orthorhombic iron oxide (Fe3O4) (space group Pmma) was studied in PBE+U, where its density ρ equals 4.83 g cm⁻³. When Fe3O4 (spinel, Fd-3m) is measured, the density is 5.24 g/cm³ (X-ray density). orthorhombic lanthanum iron silicide (LaFeSi2) (space group Cmcm) was studied in r2SCAN, where its calculated E_g equals 0.00 eV. Within HSE06, orthorhombic AuICl (space group Ibam) is found to have a calculated E_g of 1.08 eV. PbCuF6 (space group P-1) was studied in HSE06, where its calculated E_g equals 2.79 eV. trigonal strontium silicide (SrSi2) (space group P-3m1) (no spin) was studied in r2SCAN, where its shear modulus G equals 40 GPa and its Young modulus equals 98 GPa. Within r2SCAN+D4, La2Te3 (space group R-3c) is found to have a calculated E_g of 1.22 eV. Experimentally, La2Te3 (I-43d) has a band gap of 1.4 eV. Within r2SCAN+U, calcite-type FeBO3 (space group R-3c) is found to have a bulk modulus B of 196 GPa. In the lab, it shows a bulk modulus of 223.5 GPa (trigonal, 298 K, adiabatic, Hill average of single-crystal stiffnesses, Brillouin scattering). orthorhombic RaCaSn intermetallic (space group Pnma) was studied in PBE, where its formation energy per atom equals -0.60 eV atom⁻¹. monoclinic strontium gadolinium tantalum oxide (Sr2GdTaO6) (space group P21/c) was studied in r2SCAN, where its calculated minimum direct band gap equals 4.11 eV. tetragonal Ni9Ga7 intermetallic (space group I4/mmm) was studied in r2SCAN, where its net magnetic moment μ equals 0.00 μ_B/atom. Within HSE06 with spin-orbit coupling, cubic PbHfO3 is found to have a ΔE_g (smallest vertical gap minus band gap, HSE06 with SOC) of 0.00 eV and a SOC-induced band gap narrowing (HSE06) of 0.38 eV. monoclinic nickel iron vanadium oxide (NiFeVO4) (space group Cm) was studied in r2SCAN+U, where its density ρ equals 5.20 g cm⁻³ and its E_compound − E_competing phases equals 54 meV per atom. Within r2SCAN+rVV10, NaLi2Zn3P3 (space group R3m) (no spin) is found to have a formation energy per atom of -0.50 eV atom⁻¹. Within HSE06, orthorhombic indium thorium fluoride (InThF7) (space group Pmmm) is found to have a formation energy per atom of -3.55 eV atom⁻¹. tetragonal lithium strontium osmium oxide (Li2SrOs2O7) (space group I4/mmm) was studied in r2SCAN, where its calculated E_g equals 0.76 eV. Within r2SCAN+rVV10, monoclinic ordered Ba0.5Sr0.5S2 (space group C2/m) is found to have a net magnetic moment μ of 0.00 μ_B/atom. Within r2SCAN+rVV10, tetragonal LiPN2 (space group I-42d) is found to have a density ρ of 2.97 g cm⁻³ and an atomization energy per atom of 4.70 eV atom⁻¹. monoclinic ordered Hf0.5Ti0.5Se3 (space group Pm) was studied in HSE06, where its calculated E_g equals 0.71 eV. Within HSE06, tetragonal thorium zirconium iodide (ThZrI8) (space group I-4) is found to have a calculated minimum direct band gap of 1.98 eV. SrCaAl4O8 (space group Imm2) was studied in r2SCAN, where its net magnetic moment μ equals 0.00 μ_B/atom. orthorhombic lanthanum osmium iridium boride (La2Os2Ir3B4) (space group Fmmm) was studied in PBE, where its E_compound − E_competing phases equals 20 meV per atom. Within r2SCAN+U, CaMn4O5 (space group R-3m) is found to have an atomic volume of 11.5 Å^3/atom. Within r2SCAN, RbNi3Pt2Al4 (space group R-3m) is found to have a bulk modulus B of 72 GPa. SnSe (space group P4/nmm) was studied in HSE06, where its calculated minimum direct band gap equals 0.37 eV. Experiment gives SnSe (orthorhombic (GeS-type, Pnma)) a smallest direct gap of 1.07 eV (single crystal, 20 K, photoreflectance). Within PBEsol, orthorhombic potassium rhodium arsenide (K2RhAs2) (space group Cmcm) is found to have a formation energy per atom of -0.38 eV atom⁻¹. Within r2SCAN+U, cubic potassium gadolinium uranium oxide (K2GdUO6) (space group Fm-3m) is found to have a net magnetic moment μ of 0.60 μ_B/atom. tetragonal aluminum silicide (AlSi7) (space group I-42m) was studied in PBE, where its atomic volume equals 21.2 Å^3/atom. Within r2SCAN, cubic rubidium cobalt chloride (RbCoCl3) (space group Pm-3m) is found to have an atomic volume of 23.7 Å^3/atom. cubic ScTiBe4 intermetallic (space group F-43m) was studied in PBE, where its atomic volume equals 12.0 Å^3/atom. Within r2SCAN+rVV10, trigonal lithium chromium telluride (LiCrTe2) (space group P-3m1) is found to have a largest atomic magnetic moment of 3.19 μB, a J_s of 0.00 T and an energy of the lowest non-ferromagnetic order relative to the ferromagnetic state of -4 meV per magnetic atom. Experimentally, it has an ordered moment of 3.09 μB (for Cr, 1.8 K, neutron powder diffraction). Ca3SbN (space group Pm-3m) was studied in HSE06, where its calculated E_g equals 1.10 eV. FeBe (space group P63/mmc) was studied in PBE, where its atomic volume equals 9.3 Å^3/atom.